Calculated properties

We ran DFT (PBEsol) on lanthanum hexaboride (LaB6) (Pm-3m, No. 221) (at a pressure of 2.5 GPa) and found that its cell parameter a is 4.111 Å, its density ρ is 4.869 g/cm3, its mean distance to the closest neighbouring atom is 1.837 Å, its shortest B nearest-neighbour distance is 1.640 Å, its longest B bond length in the first coordination shell is 1.748 Å and its volume change is -1.342 %. Measurements on LaB6 (cubic hexaboride, Pm-3m) at ambient pressure find a = 4.156 Å. Measurements on LaB6 (cubic, CsCl type, Pm-3m) at ambient pressure find a density of 4.72 g/cm³. We ran DFT (PBEsol) on NbSiAs (P4/nmm, No. 129) (biaxial ε_∥ = +2%, (001) plane) and found that its mean density of states in a window of roughly ±0.2 eV centred on E_F is 0.254 states/eV per atom, its direction-averaged Drude plasma frequency is 2.172 eV, its basal-plane Drude plasma energy ħω_p is 2.110 eV, its free-carrier plasma energy in the c direction is 2.291 eV, its orientation-averaged ρλ product is 45.52 10⁻¹⁶ Ω m² and its basal-plane ρλ is 46.47 10⁻¹⁶ Ω m². We ran SevenNet-l3i5 (machine-learned potential) on ordered Sc0.5Al0.5N (R-3m, No. 166) (biaxial ε_∥ = -2.4%, (0001) plane) and found that its volume per atom is 9.6 Å³ per atom. We ran DFT (LDA) on rutile zinc(II) fluoride (at a pressure of 9 GPa) and found that its volume per atom is 10.5 Å³ per atom. Experimentally, ZnF2 (P42/mnm) at ambient pressure has a volume of 11.55 Å³/atom (diffraction). When NbTi (Pm-3m, No. 221) is calculated with MACE-MPA-0 (machine-learned potential), the volume per atom is 17.6 Å³ per atom. When β-trilithium nitride is calculated with GW (G₀W₀@PBE), the calculated E_g^dir is 3.166 eV. We ran DFT (PBEsol) on Ca2AsCl (R-3m, No. 166) and found that its density ρ is 3.068 g/cm3, its mean distance to the closest neighbouring atom is 2.906 Å, its cell parameter a is 4.224 Å, its unit-cell parameter c is 20.02 Å and its Cl-site bond length averaged over the 6 nearest neighbours is 3.065 Å. When GaAl2P2As (P3m1) (+3% biaxial strain in the (0001) plane, other dimensions held) is calculated with DFT (PBEsol), the electron effective mass m* is 0.12 mₑ. We ran DFT (LDA) on β-cristobalite silicon(IV) oxide (I-42d, No. 122) and found that its m_h* (harmonic average over directions) is 3.389 mₑ. When cubic aluminium antimonide is calculated with DFT (r2SCAN), the calculated E_g is 1.52 eV. Measurements on it find a band gap of 1.58 eV (zincblende, 300 K). When parascandolaite (potassium trifluoromagnesate) (at the lattice parameters of RbMgF3) is calculated with HSE06@PBE, the calculated E_g^dir is 9.376 eV. When hexagonal close-packed rhenium (biaxial ε_∥ = -3%, (10-10) plane) is calculated with DFT (PBE), the volume per atom is 14.4 Å³ per atom. When unstrained Re (P63/mmc) is measured, the volume is 14.71 Å³/atom (diffraction). We ran PW91 on AlInO3 (R3m, No. 160) and found that its electron effective mass m* is 0.25 mₑ. We ran DFT (LDA) on VHf3N4 (Pm-3m, No. 221) (remark: not the ground state) and found that its total magnetic moment per atom is 0.16 μ_B/atom. We ran DFT (PBEsol) on tetragonal lead(II) titanate (biaxial ε_∥ = -2.4%, (001) plane) (remark: doubtful) and found that its average κ_L at 300 K is 5.441 W/m·K, its 300 K lattice thermal conductivity (LTC) transverse to the c axis is 6.453 W/m·K, its c-axis phonon thermal conductivity κ_ph at T = 300 K is 3.418 W/m·K and its average κ_L at 300 K (isotopically pure) is 5.455 W/m·K. As measured, unstrained PbTiO3 (P4mm) has a thermal conductivity of 5.03 W/(m K) (300 K) and a thermal conductivity of 2 W/(m K) (single crystal). We ran DFT (LDA) on beta-strontium carbodiimide (biaxial ε_∥ = +0.8%, (0001) plane) and found that its volume per atom is 16.5 Å³ per atom. In the lab, unstrained SrCN2 (R-3m) shows a volume of 17.12 Å³/atom (293 K, diffraction). We ran DFT (PBEsol) on TiNbCN (P4/mmm) and found that its orientation-averaged ρλ product is 7.060 10⁻¹⁶ Ω m², its basal-plane ρλ is 7.230 10⁻¹⁶ Ω m², its ρ_0 × λ (∥ c) is 6.743 10⁻¹⁶ Ω m², its Voigt-Reuss-Hill Poisson ratio ν_VRH is 0.234, its v_L (polycrystal) is 9.190 km/s and its speed of sound (shear waves, polycrystal) is 5.415 km/s. In the lab, TiNbCN (alloy, Fm-3m) shows a Poisson's ratio of 0.22 (sound velocity). We ran DFT (PBEsol) on rock-salt MgSe (Fm-3m) (-1.5% uniaxial strain along [110]) and found that its m_h* (harmonic average over directions) is 0.342 mₑ, its Voigt–Reuss–Hill shear modulus is 45.36 GPa, its VRH Young's modulus is 111.1 GPa, its strain energy is 1.619 meV atom⁻¹ and its uniaxial stress σ (positive in tension) is -1.725 GPa. We ran DFT (PBEsol) on M'-yttrium orthotantalate (P2/c, No. 13) and found that its speed of sound (shear waves, polycrystal) is 3.122 km/s and its θ_D from elastic constants is 451.8 K. We ran DFT (LDA) on ordered Sn0.25Si0.75 (Fmm2, No. 42) (biaxial ε_∥ = -0.5%, (001) plane) and found that its volume per atom is 24.2 Å³ per atom. When ordered CdTe0.5S0.5 (Cm, No. 8) is calculated with PET-OMAD-S (machine-learned potential), the bulk elastic modulus is 48 GPa. When CdTi (P4/nmm, No. 129) (biaxial ε_∥ = +3%, (001) plane) is calculated with PET-MAD-S 1.6 (machine-learned potential), the volume per atom is 19.2 Å³ per atom. When unstrained CdTi (P4/nmm) is measured, the volume is 18.88 Å³/atom (diffraction). We ran DFT (PBEsol) on CuAl (P4/mmm, No. 123) and found that its volume per atom is 13.0 Å³ per atom. Experimentally, CuAl (C2/m) has a volume of 14.03 Å³/atom (diffraction). We ran DFT (PBEsol) on CaZn2P2 (P-3m1) (-2% uniaxial strain along [0001]) and found that its volume per atom is 18.3 Å³ per atom. As measured, unstrained CaZn2P2 (P-3m1) has a volume of 19.31 Å³/atom (diffraction).